First-principles data

formula  symmetry  theory  average volume per atom [Å3/atom]  lab value
SnGe₂Si₃N₈  Cc, No. 9  HSE  12.0  -
La2PdN2  I4/mmm  vdW-DF3-opt2  17.7  -
Ti₂Se  C2/m, No. 12  GGA-PBEsol  17.5  Ti2Se (Pnnm): volume = 16.46 Å³/atom (diffraction)
Ca₂LaInSe₂S₂  P2/m, No. 10  HSE  27.1  -